Calculated properties

compound  space group  case  experiment  method  remark  result
NaAgTe  P63/mmc  -  -  GGA-PBEsol  -  elastic constant C33 20.54 GPa; elastic constant C44 9.11 GPa; Poisson's ratio (Voigt–Reuss–Hill average) 0.312; v_L (polycrystal) 2.967 km s⁻¹; transverse acoustic velocity v_T in polycrystalline form 1.551 km s⁻¹; θ_D from the mean sound velocity 175.3 K
Al2Se5  I4/m  -  -  PBEsol+D3(BJ)-ATM  -  frequency of the lowest Γ-point optical mode (negative values denote imaginary frequencies) 99.76 cm-1; one-third of the trace of the high-frequency dielectric tensor 11.29; orientationally averaged refractive index in the long-wavelength limit 3.361; birefringence (n_e − n_o) -0.904
TiSiC₂  P-4m2  uniaxial [110] strain of -1.5%  -  PBEsol on HSE06 bands + SOC  doubtful  hole mobility at 300 K averaged over x, y and z 139.6 cm2/V·s; μ_p (⊥ stress, avg., 300 K) 178.0 cm2/V·s
Sc₃GaO  Pmmm  -  -  HSE  -  density of states within about 0.2 eV of the Fermi energy 0.392 states/eV per atom
SrZn₂TeO₆  R-3  -  -  GGA-PBEsol  -  mean atomic volume 14 Å3/atom
Tl₂TaSI₅  I4mm  -  -  DFT-LDA  -  mean atomic volume 33 Å3/atom
α-cadmium(II) sulfate  Pmn2₁  -  a = 6.558, b = 4.698, c = 4.719 Å (diffraction, on the paper's own axes), density = 4.691 g/cm³ (given as specific gravity)  r²SCAN  -  length of lattice vector a 6.595 Å; cell parameter along the b axis 4.705 Å; unit-cell parameter c 4.734 Å; density 4.713 g cm⁻³; avg. NN distance r_NN 1.604 Å
LaFeF₆  Fm-3m  -  -  HSE  without LO-TO splitting  ω_max(Γ) 610 cm-1
BaPbHf₂O₆  Cm  -  -  r2SCAN+rVV10  doubtful  hole effective mass m_h* harmonically averaged over directions 3.748 mₑ
YCu₄Al₂  I4/mmm  -  -  r²SCAN  -  density of states within about 0.2 eV of the Fermi energy 0.364 states/eV per atom
K3Na6As2P  Immm  +3% biaxial strain in the (010) plane  -  PET-OMat-S (machine-learned potential)  without LO-TO splitting  ω_max(Γ) 195 cm-1
TiGeO₄  I-4m2  -  -  r²SCAN  -  density 4.628 g cm⁻³; avg. NN distance r_NN 1.897 Å; average distance from Ti to its 6 nearest neighbors 1.953 Å; average distance from Ge to its 6 nearest neighbors 1.894 Å
MgYCuZn  F-43m  -  -  HSE  -  calculated energy band gap 0.0 eV
LaYRh2  Pm  -  -  BLYP  -  calculated energy band gap 0.0 eV
HgZn₃S₂Se₂  Pm  -  -  GGA-PBEsol  -  transverse acoustic velocity v_T in polycrystalline form 2.099 km s⁻¹; θ_D from the mean sound velocity 249.4 K
Cu₃MoN₄  Pmn2₁  -  -  optB86b-vdW  -  density of states within about 0.4 eV of the Fermi energy 0.734 states/eV per atom